Computed values

With DFT (PBEsol), we obtain for a (100)-oriented surface of tetragonal cobalt zirconium silicide Co2ZrSi2 [I4/mmm, No. 139] (5.6 Å thin film) a workfunction of 4.57 eV.
Calculations on a (111)-oriented surface of fluorite-type CoSi2 [Fm-3m, No. 225] (9.2 Å thin film) with DFT-LDA yield a workfunction of 5.32 eV. In experiments on CoSi2 (Fm-3m), the work function is 4.77 eV (photoemission in ultrahigh vacuum).
With DFT (PBEsol), we obtain for a (10-11)-oriented surface of rhombohedral barium phosphide Ba2P [R-3m, No. 166] (11.7 Å thin film) a workfunction of 2.00 eV.
With revPBE, we obtain for the (11-20) surface of delta-WN [P-6m2] (7.2 Å film) a workfunction of 4.16 eV. In the lab, WN (phase not stated) shows a work function of 5 eV.